Calculated properties

[r²SCAN] CrW₂ (C2/m): lowest optical phonon frequency at Γ (imaginary shown as negative) = 124.6 cm⁻¹
[r²SCAN] Ti₃Ge₄Si₂ (C222): volume per atom = 15.2 Å³/atom
[WC] Cd₃Mg₅S₆Se₂ (P3m1): computed bandgap = 1.12 eV
[vdW-DF3-opt1] P₈SeS₃ (P1) (remark: doubtful: it includes the strain energy of another functional's geometry): E_form = -0.05 eV/atom
[r2SCAN+rVV10] PtTeBr₂ (P2₁/m), with the lattice vectors of PtTeCl₂ (remark: without LO-TO splitting): highest optical phonon frequency at Γ = 228 cm⁻¹
[HSE] YTiPt (P4/nmm): elastic tensor component C33 = 175.7 GPa, elastic tensor component C44 = 33.27 GPa, Hill-averaged Poisson ratio = 0.357, longitudinal acoustic velocity (polycrystalline average) = 4.336 km/s, transverse elastic wave velocity in the polycrystal = 2.046 km/s, Debye characteristic temperature from elastic data = 246.6 K
[PBEsol+U] InGaZnO4 (R3m), at 4 GPa: computed bandgap = 1.69 eV [measured: InGaZnO4 (R-3m) at ambient pressure: band gap 3.27 eV (powder, optical gap)]
[PET-OMAD-S (machine-learned potential)] InAl₂P₃ (Imm2), P = 2 GPa: average κ_L at 300 K = 26.67 W/(m·K), average lattice thermal conductivity of the isotopically pure crystal at 300 K = 26.72 W/(m·K)
[HSE] Hg₂ZnSe₃ (P3m1), P = 4 GPa: computed bandgap = 0.50 eV
[r2SCAN+rVV10] orthorhombic GeS, +4.5% [010]/[100] shear strain: average nearest-neighbor distance = 2.423 angstrom, shortest S nearest-neighbour distance = 2.423 angstrom, longest S bond length in the first coordination shell = 2.437 angstrom
[r2SCAN+D3(BJ)] Ga3AlPN3 (Pm): computed lowest direct bandgap = 0.250 eV
[GGA-PBEsol] ZnCd4S2Se3 (R3m) (remark: without LO-TO splitting): highest optical phonon frequency at Γ = 291 cm⁻¹
[AM05+SOC] Co₂In₃ (P-3m1): net magnetic moment μ = 0.16 μB/atom
[MS1] CrZrCN (R3m) (remark: not the ground state): volume per atom = 10.9 Å³/atom
[r²SCAN] SnSi₇ (Cm), biaxially strained by +0.8% in the (001) plane: computed bandgap = 0.45 eV
[HSE] CuZnAs (P6₃mc): lowest optical phonon frequency at Γ (imaginary shown as negative) = 38.24 cm⁻¹
[HSE] MgNi₂AsP (Fmm2): computed bandgap = 0.00 eV
[WC] Sr₂Li₂SiGe (P4mm): density of states N(E) averaged over approximately E_F ± 0.2 eV = 0.631 states/eV per atom
[PET-OMat-S (machine-learned potential)] W₂Ru₂CN (Pm): volume per atom = 11.8 Å³/atom
[HSE] Ti₂RhPtGa₂ (P-6m2): lowest optical phonon frequency at Γ (imaginary shown as negative) = 51.38 cm⁻¹
[SevenNet-l3i5 (machine-learned potential)] AgRhS₂ (R3m): energy per atom referenced to the R-3m structure = 30.33 meV atom⁻¹
[GGA-PBEsol] ZrRhNiCu (Pmmm), +4.5% uniaxial strain along [001], other dimensions held: lowest optical phonon frequency at Γ (imaginary shown as negative) = 137.5 cm⁻¹
[r2SCAN+SOC] Sc₃Ir₂Tl (P4/mmm): volume per atom = 18.8 Å³/atom
[SevenNet-0 (machine-learned potential)] WAgNi4 (F-43m): polycrystalline shear modulus in the Voigt-Reuss-Hill approximation = 54.75 GPa, E_Hill = 151.3 GPa, elastic tensor component C11 = 257.7 GPa, elastic tensor component C12 = 191.9 GPa, elastic tensor component C44 = 77.07 GPa, Hill-averaged Poisson ratio = 0.382
[WC] LiRhS2 (P-3m1): E_form = -0.87 eV/atom
[HSE] GaTaO₄ (C2/m): computed lowest direct bandgap = 6.088 eV
[r²SCAN] MoN₂ (P6₃/mmc), P = 7.5 GPa: volume per atom = 9.3 Å³/atom
[MACE-MPA-0 (machine-learned potential)] Sr₂YFeO₆ (Fm-3m) (remark: not the ground state): bulk elastic modulus = 116 GPa
[GGA-PBEsol] Nb₄V₂Mo₃ (P-3m1): elastic tensor component C33 = 298.2 GPa, elastic tensor component C44 = 74.88 GPa, Hill-averaged Poisson ratio = 0.389, longitudinal acoustic velocity (polycrystalline average) = 5.649 km/s, transverse elastic wave velocity in the polycrystal = 2.412 km/s, Debye characteristic temperature from elastic data = 324.0 K
[r²SCAN] Ti₂BN (Cmcm), +0.75% [100]/[010] shear strain: lowest optical phonon frequency at Γ (imaginary shown as negative) = 181.2 cm⁻¹
[GGA-PBEsol] BeZn₃Te₄ (I-42m): lowest optical phonon frequency at Γ (imaginary shown as negative) = 59.48 cm⁻¹, orientationally averaged electronic relative permittivity ε_r,∞ = 8.631, directionally averaged long-wavelength refractive index = 2.938, birefringence Δn (n_e − n_o) = -0.014
[GGA-PBEsol] LiMg₃Ge₈ (R-3m): lowest optical phonon frequency at Γ (imaginary shown as negative) = 72.36 cm⁻¹